PBEsol run on ErV₁₇B₁₂ in P4/m finished: length of lattice vector a = 5.745 Å, c lattice constant = 9.010 Å
r2SCAN run on Heusler TaCo₂Al finished: length of lattice vector a = 5.921 Å, mass per unit volume = 10.43 g/cm^3, average nearest-neighbor distance ⟨dNN⟩ = 2.564 Å, minimum distance between any two atoms = 2.564 Å [experimental value: a = 5.93 Å]
r2SCAN run on Sr₂OTe in P4/nmm finished: length of lattice vector a = 4.783 Å, c lattice constant = 9.528 Å
r2SCAN run on ScO in R3̄m, substitutional Ta impurity at the Sc site (6-fold site), with 7.14% tantalum finished: length of lattice vector a = 3.312 Å, c lattice constant = 17.99 Å, average distance from the impurity site to the 6 nearest atoms = 2.091 Å, per-atom volume change ΔV/V0 = 0.151 %
r2SCAN run on La4CuO7 in C2/m, Hf substituting for La (8-fold site), 25% Hf finished: length of lattice vector a = 12.14 Å, unit-cell parameter b = 4.023 Å, c lattice constant = 9.951 Å, per-atom volume change ΔV/V0 = 12.25 %
r2SCAN run on Rh3Cu3S8 in R-3m finished: length of lattice vector a = 6.938 Å, c lattice constant = 16.91 Å
r2SCAN run on WCr in Pm3̄m, substitutional vanadium impurity at the W site, with 6.25% vanadium finished: length of lattice vector a = 3.005 Å, average distance from the impurity site to the 8 nearest atoms = 2.588 Å, per-atom volume change ΔV/V0 = -0.589 %
r2SCAN run on C15 TiCo₂, substitutional Be impurity at the Co site, on 1 of 16 sublattice sites finished: length of lattice vector a = 6.562 Å, average distance from the impurity site to the 6 nearest atoms = 2.268 Å, per-atom volume change ΔV/V0 = -0.749 %
r2SCAN run on ilmenite-type NiTiO₃, substitutional Si impurity at the Ti site, on 1 of 8 sublattice sites (remark: not the ground state) finished: length of lattice vector a = 4.993 Å, c lattice constant = 13.67 Å, average distance from the impurity site to the 6 nearest atoms = 1.829 Å, per-atom volume change ΔV/V0 = -1.629 %
r2SCAN run on Hf₂Nb₂In in I4/mmm, substitutional Sn impurity at the In site, on 1 of 5 sublattice sites finished: length of lattice vector a = 3.450 Å, c lattice constant = 17.01 Å, average distance from the impurity site to the 14 nearest atoms = 3.240 Å, per-atom volume change ΔV/V0 = -0.120 %
r2SCAN run on Rh₂InP in Pmmn finished: length of lattice vector a = 3.553 Å, unit-cell parameter b = 5.627 Å, c lattice constant = 6.540 Å, mass per unit volume = 8.930 g/cm^3, average nearest-neighbor distance ⟨dNN⟩ = 2.442 Å, minimum distance between any two atoms = 2.310 Å
r2SCAN run on Pd₃AuSb₈ in R3̄ finished: length of lattice vector a = 9.285 Å, c lattice constant = 11.40 Å, mass per unit volume = 8.722 g/cm^3, average nearest-neighbor distance ⟨dNN⟩ = 2.706 Å, minimum distance between any two atoms = 2.693 Å